* ordered GaAs0.8Sb0.2 (I-4m2), on the lattice of In5As4Sb: HSEsol computed VBM–CBM gap 0.00 eV
* Sc4HfTiIn6 (I4/mmm), +1.5% biaxial strain in the (001) plane: HSE (remark: doubtful) atomic volume 22.1 A^3/atom
* K2InLiTeSe (I212121): r²SCAN average electron effective mass 0.33 m0
* CaPtCu2 (R3m), on the lattice of CaNiCu2: HSE DOS near EF (about ±0.2 eV) 0.310 states/eV per atom, mean carrier speed at the Fermi energy 7.394 10⁵ m/s
* MgCd2Ir9 (Imm2): MACE-MPA-0 (machine-learned potential) shear modulus (VRH average) 89.08 GPa, aggregate Young's modulus Y (VRH) 237.4 GPa, highest Gamma-point phonon wavenumber of the calculated cell 298.8 cm^-1, enthalpy of mixing ΔH_mix from the Imm2 end members MgIr3 and CdIr3 -1.692 meV/atom, VRH Poisson's ratio 0.333, longitudinal sound speed in the polycrystalline material 4.444 km/s
* Mg2PdAl (P63/mmc): GGA-PBEsol atomic volume 17.8 A^3/atom
* InAu2Bi (Pm), at 2 GPa: HSE (remark: doubtful: it relaxed to a cell whose proportions differ from the given one's by over 8%) computed VBM–CBM gap 0.00 eV
* Cs2KRbSe2 (P-4m2): GGA-PBEsol bulk modulus K 15 GPa
* PbSnSSe (P2/m), -1.6% biaxial strain in the (010) plane: MACE-MPA-0 (machine-learned potential) atomic volume 27.2 A^3/atom
* Rb2SiSe3 (P-1): GGA-PBEsol ε∞ (isotropic average) 4.023, direction-averaged n(0) 2.006
* VNb2Pt (P42/mmc): PBEsol+SOC magnetic moment 0.11 Bohr magnetons per atom
* NbRu2Mn (Fm-3m): r²SCAN magnetic moment 1.05 Bohr magnetons per atom
* Ag3In (P63/mmc), on the lattice of Pd3In: HSE computed VBM–CBM gap 0.00 eV
* tetragonal Ru2Ge3, -1.5% biaxial strain in the (001) plane: GGA-PBEsol atomic volume 14.8 A^3/atom; vs expt.: unstrained Ru2Ge3 (P-4c2): volume 14.76 Å³/atom (diffraction)
* MnP-type PtGe (Pnma), +3% biaxial strain in the (001) plane: PET-OMat-S (machine-learned potential) atomic volume 17.3 A^3/atom; vs expt.: unstrained PtGe (Pnma): volume 16.08 Å³/atom (diffraction)
* WP (P63/mmc), started as NiAs type: r²SCAN E_f -0.35 eV atom⁻¹
* Si2Se2SO (C2): MACE-MPA-0+D3(BJ) (machine-learned potential) atomic volume 21.8 A^3/atom
* TiPd7 (Fm-3m): PET-OMat-S (machine-learned potential) atomic volume 15.2 A^3/atom
* RuRhZnSn (F-43m): optB88-vdW DOS near EF (about ±0.2 eV) 0.339 states/eV per atom, mean carrier speed at the Fermi energy 6.829 10⁵ m/s
* gray As (R-3m), -2% uniaxial strain along [11-20]: HISS DOS near EF (about ±0.2 eV) 0.048 states/eV per atom
* Pt4AlGa3Ge4 (P-43m): MACE-MPA-0 (machine-learned potential) E_f -0.53 eV atom⁻¹
* delta′-NbN, -1.6% uniaxial strain along [0001]: PBEsol+DMFT computed VBM–CBM gap 0.00 eV; vs expt.: unstrained NbN (Fm-3m): band gap 0 eV (a metal, no gap)
* In2Ga3BN6 (Pmm2): r²SCAN D_calc 6.374 g/cm3, average nearest-neighbor distance 1.936 Å, lattice parameter a 3.151 Å, b 3.152 Å, unit-cell parameter c 14.00 Å, mean distance between the nitrogen site and the 4 closest atoms 1.968 Å
* CuAgHgSnSe2Te2 (C2): GGA-PBEsol longitudinal sound speed in the polycrystalline material 3.331 km/s, speed of sound (shear waves, polycrystal) 1.554 km/s, Debye temperature from elastic wave velocities 170.9 K